First-principles data

Task: estimate the rev-vdW-DF2 result for cadmium mercury zinc sulfide (CdHg$_{2}$Zn$_{3}$S$_{6}$) (P3m1).
Answer: calculated maximum bandgap in the neighbourhood of the Fermi energy 0.297 eV and calculated ε(lowest unoccupied) − ε(highest occupied) 0.297 eV

Q: What does ωB97X give for Rb substituting for K in KIBr6 (C2/m) (1 in 4)?
A: The calculated maximum bandgap in the neighbourhood of the Fermi energy is 5.937 eV and the calculated ε(lowest unoccupied) − ε(highest occupied) is 5.937 eV.

Q: What does LDA give for a neutral Ga vacancy (next to 2 As and 2 P) in Ga3Al4P2As5 (I-4m2) (28-atom cell)?
A: The calculated maximum bandgap in the neighbourhood of the Fermi energy is 1.054 eV and the calculated ε(lowest unoccupied) − ε(highest occupied) is 0.000 eV.

Task: estimate the HSE06 result for a neutral V$_\text{B}$ center in sodium orthothioborate (C2/c) (cell size N$_{atoms}$ = 28) (remark: doubtful: the run may have ended in a false, metastable or unconverged electronic or spin state).
Answer: calculated maximum bandgap in the neighbourhood of the Fermi energy 1.624 eV, total spin magnetic moment of the cell 0.000 μ_B and maximum atom-resolved spin moment 0.000 μ_B

Task: estimate the r²SCAN result for a Cd$_\text{Ga}$ center (site 2 of 2) in ordered In$_{0.25}$Ga$_{0.75}$As$_{0.5}$Sb$_{0.5}$ (C2) (1/12 substitution).
Answer: calculated maximum bandgap in the neighbourhood of the Fermi energy 0.296 eV and calculated ε(lowest unoccupied) − ε(highest occupied) 0.000 eV

Task: estimate the r2SCAN+D3(BJ)-ATM result for ordered Mg$_{0.5}$Cd$_{0.25}$Hg$_{0.25}$Te (Amm2).
Answer: calculated maximum bandgap in the neighbourhood of the Fermi energy 1.259 eV and calculated ε(lowest unoccupied) − ε(highest occupied) 1.259 eV

Task: estimate the GGA-PBEsol result for In substituting for Al in ZnAl2Te4 (P-42m) (1 in 8).
Answer: calculated maximum bandgap in the neighbourhood of the Fermi energy 1.201 eV and calculated ε(lowest unoccupied) − ε(highest occupied) 1.201 eV

Q: What does r²SCAN give for a P$_\text{Ag}$ center in chalcopyrite silver aluminum telluride (1/8 substitution)?
A: The calculated maximum bandgap in the neighbourhood of the Fermi energy is 1.053 eV and the calculated ε(lowest unoccupied) − ε(highest occupied) is 1.053 eV.
When undoped AgAlTe2 (I-42d) is measured, the band gap is 2.27 eV (300 K, room-temperature measurement quoted from Tell et al.).

Q: What does DD-RSH-CAM give for a La$_\text{Lu}$ center in fergusonite lutetium niobate (C2/c) (1/4 substitution)?
A: The calculated maximum bandgap in the neighbourhood of the Fermi energy is 6.494 eV and the calculated ε(lowest unoccupied) − ε(highest occupied) is 6.494 eV.

Q: What does HSE06 give for a Se$_\text{Ge}$ center (4-fold site) in aluminum germanide (Al$_{6}$Ge$_{5}$) (R-3c) (1/30 substitution)?
A: The calculated maximum bandgap in the neighbourhood of the Fermi energy is 0.416 eV.

Task: estimate the r²SCAN result for Sb2Se2Te (R3m).
Answer: calculated maximum bandgap in the neighbourhood of the Fermi energy 0.538 eV and calculated ε(lowest unoccupied) − ε(highest occupied) 0.538 eV

Q: What does HSE06 give for InGa6P4As3 (Cm)?
A: The calculated maximum bandgap in the neighbourhood of the Fermi energy is 1.677 eV and the calculated ε(lowest unoccupied) − ε(highest occupied) is 1.677 eV.

Task: estimate the HISS result for a neutral P$_\text{Se}$ center (site 4 of 4) in K1 P1 Se5 Ti1 (P-1) (cell size N$_{atoms}$ = 32).
Answer: calculated maximum bandgap in the neighbourhood of the Fermi energy 1.735 eV, calculated ε(lowest unoccupied) − ε(highest occupied) 1.735 eV, total spin magnetic moment of the cell 1 μ_B and maximum atom-resolved spin moment 0.375 μ_B

Q: What does HSE06 give for a Zn$_\text{Ga}$ center (site 1 of 6) in Al1 As4 Ga6 P3 (Imm2) (1/12 substitution)?
A: The calculated maximum bandgap in the neighbourhood of the Fermi energy is 1.735 eV and the calculated ε(lowest unoccupied) − ε(highest occupied) is 0.000 eV.

Q: What does HSEsol give for a neutral V$_\text{O}$ center (site 3 of 3) in yttrium zirconium oxide (Y$_{2}$ZrO$_{5}$) (C2/c) (cell size N$_{atoms}$ = 32)?
A: The calculated maximum bandgap in the neighbourhood of the Fermi energy is 3.645 eV and the calculated ε(lowest unoccupied) − ε(highest occupied) is 2.146 eV.

Q: What does r2SCAN+D3(BJ)-ATM give for Br substituting for S (site 1 of 3) in AgCu2PS4 (Pmn21) (1 in 16)?
A: The calculated maximum bandgap in the neighbourhood of the Fermi energy is 0.827 eV and the calculated ε(lowest unoccupied) − ε(highest occupied) is 0.273 eV.